{"compound": "KAg2PS4", "space_group": "I-42m, no. 121", "method": "HSE06", "volume [Å^3/atom]": 23.2, "lab value": "volume 22.56 Å³/atom (diffraction)"}
{"compound": "NbSCl", "space_group": "P63mc, no. 186", "method": "HSE06+D3", "volume [Å^3/atom]": 18.2}
{"compound": "ScZr3N3", "space_group": "Pm-3m, no. 221", "method": "r2SCAN", "volume [Å^3/atom]": 13.6}
{"compound": "La3Ni", "space_group": "Pnma", "method": "r2SCAN", "volume [Å^3/atom]": 30.5}
{"compound": "YSc2In3Se6", "space_group": "P63/mcm", "method": "r2SCAN+rVV10", "volume [Å^3/atom]": 25.9}
{"compound": "Bi13O20", "space_group": "R3, no. 146", "method": "r2SCAN", "volume [Å^3/atom]": 16.6, "lab value": "Bi13O20 (I23): volume 16.32 Å³/atom (diffraction)"}
{"compound": "marcasite nickel pernitride", "method": "r2SCAN", "volume [Å^3/atom]": 8.1}
{"compound": "Cu6Cd6Al5GeS18", "space_group": "Pm", "method": "r2SCANh", "volume [Å^3/atom]": 20.7}
{"compound": "MgNi4O8", "space_group": "R-3m, no. 166", "method": "r2SCAN+U", "volume [Å^3/atom]": 10.4}
{"compound": "SrCa3Zr4O12", "space_group": "R3, no. 146", "method": "r2SCAN", "volume [Å^3/atom]": 13.4}
{"compound": "Co2Ni8Pt5", "space_group": "C2/m", "method": "r2SCAN", "volume [Å^3/atom]": 12.5}
{"compound": "V2Mo2O11", "space_group": "R-3m", "method": "r2SCAN+rVV10", "volume [Å^3/atom]": 13.7}